hexagonal CoCu [P-6m2], +0.75% (10-10) biaxial strain; DFT (LDA); volume 10.6 Å³/atom
ZrTiSi4 [Amm2]; SevenNet-0 (machine-learned potential); volume 15.7 Å³/atom
orthorhombic Ag3Cu3SnP [Pmm2]; DFT-PBE; volume 16.2 Å³/atom
monoclinic Ir2Ni2SiGe3 [Pm], +2% (001) biaxial strain; DFT-PBEsol; volume 14.2 Å³/atom
orthorhombic Si3C2Ge [Imm2], -0.8% axial strain in the [100] direction; DFT-PBEsol; volume 13.0 Å³/atom
α-gallium(III) phosphate [P3_121]; MACE-MPA-0 (machine-learned potential); volume 13.8 Å³/atom; vs expt.: volume 12.74 Å³/atom (293 K, diffraction)
tetragonal Pb2ZnTe3 [I4/mmm], at 0.5 GPa; DFT-PBE; volume 31.7 Å³/atom
MgZn7O8 [P3m1], -1% biaxial strain in the (0001) plane; rigid-ion Morse (force field); volume 11.6 Å³/atom
defect chalcopyrite zinc indium selenide; DFT-PBE; volume 28.2 Å³/atom; vs expt.: volume 26.60 Å³/atom (diffraction)
monoclinic Li2MnFeO4 [P2], -0.75% axial strain in the [010] direction; DFT-PBEsol; volume 8.6 Å³/atom
orthorhombic CoAgCu2 [Pmm2], -0.8% axial strain in the [001] direction; PET-OMat-S (machine-learned potential); volume 13.2 Å³/atom
cubic Mg3CdO4 [Pm-3m], +1% (110) biaxial strain; WC; volume 10.9 Å³/atom